{"compound": "Nb5Si3", "space_group": "No. 140", "method": "r²SCAN", "average volume per atom [Å3/atom]": 16.0, "measured": "volume 15.91 Å³/atom (diffraction)"}
{"compound": "1T-HfSe2", "space_group": "No. 164", "method": "r²SCAN+rVV10", "average volume per atom [Å3/atom]": 25.2}
{"compound": "Au8Ba3", "space_group": "No. 71", "method": "r²SCAN", "average volume per atom [Å3/atom]": 26.8}
{"compound": "Ca2N4SrW", "space_group": "No. 61", "method": "r²SCAN", "average volume per atom [Å3/atom]": 16.7, "measured": "volume 16.82 Å³/atom (diffraction)"}
{"compound": "wurtz-kesterite Ag2S4SiZn", "method": "r²SCAN", "average volume per atom [Å3/atom]": 20.8}
{"compound": "LaSbTe", "space_group": "P4/nmm", "method": "r²SCAN+rVV10", "average volume per atom [Å3/atom]": 31.1}
{"compound": "AgInTe4Zn2", "space_group": "No. 121", "method": "r²SCAN+rVV10", "average volume per atom [Å3/atom]": 30.8}
{"compound": "In4Te3", "space_group": "Pnnm", "method": "r²SCAN+rVV10", "average volume per atom [Å3/atom]": 32.1, "measured": "volume 31.62 Å³/atom (diffraction)"}
{"compound": "Cu2FeI4", "space_group": "No. 121", "method": "r²SCAN+rVV10", "average volume per atom [Å3/atom]": 30.5}
{"compound": "Mg2O7Ta2", "space_group": "No. 12", "method": "r²SCAN", "average volume per atom [Å3/atom]": 13.5}
{"compound": "Ca4Sb2Te", "space_group": "I-42d", "method": "HSE06", "average volume per atom [Å3/atom]": 30.5}
{"compound": "GaSiTe", "space_group": "R-3m", "method": "r²SCAN+rVV10", "average volume per atom [Å3/atom]": 26.6}